Computed values

## LiMnP (P4/nmm)
r2SCAN+rVV10 results
calculated least direct gap: 1.38 eV

## CsCu2Br3 (Cmcm)
hybrid DFT (HSE06) results
calculated least direct gap: 3.08 eV
expt.: optical gap 3.89 eV (powder, photoluminescence excitation peak at room temperature)

## CuMoTe2Cl (#164)
hybrid DFT (HSE06) results
calculated least direct gap: 1.34 eV

## BiAsTeS2 (P21/c)
DFT (r2SCAN) results
calculated least direct gap: 1.55 eV

## Rb2SbCl6 (C2/m)
hybrid DFT (HSE06) results
calculated least direct gap: 1.02 eV

## Ag2Pb2O3 (#2)
hybrid DFT (HSE06) results
calculated least direct gap: 1.45 eV

## CaSiN2 (#122)
hybrid DFT (HSE06) results
calculated least direct gap: 5.64 eV
expt.: CaSiN2 (orthorhombic, Pbca): optical gap 4.16 eV (approximate value, diffuse reflection spectrum)

## ZnHfN2 (#33)
hybrid DFT (HSE06) results
calculated least direct gap: 4.30 eV

## wurtzite BP (#186)
hybrid DFT (HSE06) results
calculated least direct gap: 3.62 eV
density: 3.00 g/cm³
energy above competing phases: 13 meV/atom
expt.: BP (F-43m): smallest direct gap 4.25 eV (film, photo- and electroreflectance); BP (cubic, F-43m): density 2.97 g/cm³

## Ti2GeO6 (#5)
hybrid DFT (HSE06) results
calculated least direct gap: 5.90 eV
density: 2.23 g/cm³
energy above competing phases: 76 meV/atom

## Na3PO4 (#114)
hybrid DFT (HSE06) results
calculated least direct gap: 6.14 eV

## LiMgGaH6 (#102)
hybrid DFT (HSE06) results
calculated least direct gap: 3.18 eV